First-principles data

GGA-PBEsol gives rutile (titania) (-1.5% [001] uniaxial strain) an a-axis length of 4.615 angstrom, a cell parameter along the c axis of 2.895 angstrom, a mass per unit volume of 4.303 g/cc, a mean nearest-neighbour (NN) spacing of 1.931 angstrom, a shortest center-to-vertex distance in the O coordination polyhedron of 1.931 angstrom and a largest O–ligand distance in the first coordination shell of 1.985 angstrom. When unstrained TiO2 (rutile, P42/mnm) is measured, a = 4.594, c = 2.959 Å and the density is 4.17 g/cm³.
GGA-PBE gives GeSi2N4 (P21/m) (-1% biaxial strain in the (001) plane) an a-axis length of 7.715 angstrom, a lattice parameter b of 2.956 angstrom, a cell parameter along the c axis of 7.849 angstrom, a mass per unit volume of 3.931 g/cc, a mean nearest-neighbour (NN) spacing of 1.753 angstrom and a shortest center-to-vertex distance in the Ge coordination polyhedron of 1.825 angstrom.
PBE+D3(BJ) predicts that PtSeTe (P3m1) has an a-axis length of 3.923 angstrom, a cell parameter along the c axis of 4.900 angstrom, a mass per unit volume of 10.21 g/cc, a mean nearest-neighbour (NN) spacing of 2.610 angstrom, a shortest center-to-vertex distance in the Se coordination polyhedron of 2.587 angstrom and a largest Se–ligand distance in the first coordination shell of 2.587 angstrom.
GGA-PBEsol predicts that CoTi (Pm-3m) has an a-axis length of 2.933 angstrom, a mass per unit volume of 7.026 g/cc and a mean nearest-neighbour (NN) spacing of 2.540 angstrom. In the lab, CoTi (Pm-3m) shows a = 2.986 Å (powder, X-ray diffraction).
rev-vdW-DF2 predicts that HfReS2Se2 (P-6m2) (biaxially strained by +1.2% in the (0001) plane) has an a-axis length of 3.484 angstrom, a cell parameter along the c axis of 12.32 angstrom, a mass per unit volume of 7.528 g/cc, a mean nearest-neighbour (NN) spacing of 2.551 angstrom, a shortest center-to-vertex distance in the Se coordination polyhedron of 2.650 angstrom and a largest Se–ligand distance in the first coordination shell of 2.650 angstrom.
PBE+D3(BJ) predicts that Ga4SeS3 (P3m1) (biaxially strained by -1.6% in the (0001) plane) has an a-axis length of 3.591 angstrom, a cell parameter along the c axis of 15.71 angstrom, a mass per unit volume of 4.297 g/cc, a mean nearest-neighbour (NN) spacing of 2.372 angstrom, a shortest center-to-vertex distance in the Ga coordination polyhedron of 2.350 angstrom and a largest Ga–ligand distance in the first coordination shell of 2.455 angstrom.
r²SCAN predicts that Ge3SeTe2 (C2/m) (1 GPa) has an a-axis length of 7.131 angstrom, a lattice parameter b of 12.36 angstrom, a cell parameter along the c axis of 7.121 angstrom, a mass per unit volume of 6.199 g/cc, a mean nearest-neighbour (NN) spacing of 2.867 angstrom and a shortest center-to-vertex distance in the Se coordination polyhedron of 2.832 angstrom.
GGA-PBE predicts that SnSi4C5 (R3m) (-1.6% uniaxial strain along [0001]) has an a-axis length of 3.198 angstrom, a cell parameter along the c axis of 38.81 angstrom, a mass per unit volume of 4.218 g/cc, a mean nearest-neighbour (NN) spacing of 1.895 angstrom, a shortest center-to-vertex distance in the Si coordination polyhedron of 1.841 angstrom and a largest Si–ligand distance in the first coordination shell of 1.941 angstrom.
PBE+D3(BJ) gives Pt3Ni2Ge2Si3 (Cmmm) (8 GPa) an a-axis length of 3.929 angstrom, a lattice parameter b of 26.30 angstrom, a cell parameter along the c axis of 2.671 angstrom, a mass per unit volume of 11.22 g/cc, a mean nearest-neighbour (NN) spacing of 2.403 angstrom and a shortest center-to-vertex distance in the Si coordination polyhedron of 2.333 angstrom.
GGA-PBEsol gives CrTaS4 (Cmmm) an a-axis length of 7.998 angstrom, a lattice parameter b of 8.158 angstrom, a cell parameter along the c axis of 3.386 angstrom, a mass per unit volume of 5.429 g/cc, a mean nearest-neighbour (NN) spacing of 2.338 angstrom and a shortest center-to-vertex distance in the Cr coordination polyhedron of 2.294 angstrom.
GGA-PBEsol gives a sheet of HfZrSn2Se8 (-2.4% uniaxial strain in its plane, at right angles to a shortest lattice vector) an a-axis length of 7.537 angstrom, a lattice parameter b of 12.94 angstrom, a mean nearest-neighbour (NN) spacing of 2.675 angstrom, a thickness d from the bottommost to the topmost atom of 3.205 angstrom, a shortest center-to-vertex distance in the Se coordination polyhedron of 2.659 angstrom and a largest Se–ligand distance in the first coordination shell of 2.744 angstrom.
GGA-PBE gives MgAl2ZrO6 (R32) (3 GPa) an a-axis length of 5.126 angstrom, a cell parameter along the c axis of 12.55 angstrom, a mass per unit volume of 4.629 g/cc, a mean nearest-neighbour (NN) spacing of 1.915 angstrom, a shortest center-to-vertex distance in the O coordination polyhedron of 1.879 angstrom and a largest O–ligand distance in the first coordination shell of 2.012 angstrom.
r²SCAN predicts that GaAl3Sb2As2 (Pm) has an a-axis length of 6.878 angstrom, a lattice parameter b of 4.180 angstrom, a cell parameter along the c axis of 7.229 angstrom, a mass per unit volume of 4.347 g/cc, a mean nearest-neighbour (NN) spacing of 2.517 angstrom and an angle β between the conventional lattice vectors a and c of 90.03 degrees.
GGA-PBE gives Ba3SrO2I4 (Cm) (-2.4% [010] uniaxial strain) an a-axis length of 15.58 angstrom, a lattice parameter b of 6.652 angstrom, a cell parameter along the c axis of 7.937 angstrom, a mass per unit volume of 4.732 g/cc, a mean nearest-neighbour (NN) spacing of 2.888 angstrom and a shortest center-to-vertex distance in the O coordination polyhedron of 2.384 angstrom.
GGA-PBEsol gives NiCoPt2 (Cmmm) (biaxially strained by +2% in the (010) plane) an a-axis length of 5.451 angstrom, a lattice parameter b of 7.053 angstrom, a cell parameter along the c axis of 2.724 angstrom, a mass per unit volume of 16.10 g/cc, a mean nearest-neighbour (NN) spacing of 2.612 angstrom and a shortest center-to-vertex distance in the Ni coordination polyhedron of 2.612 angstrom.
GGA-PBEsol gives Ge4SSe3 (Pmmm) an a-axis length of 3.894 angstrom, a lattice parameter b of 5.513 angstrom, a cell parameter along the c axis of 7.788 angstrom, a mass per unit volume of 5.557 g/cc and a mean nearest-neighbour (NN) spacing of 2.734 angstrom.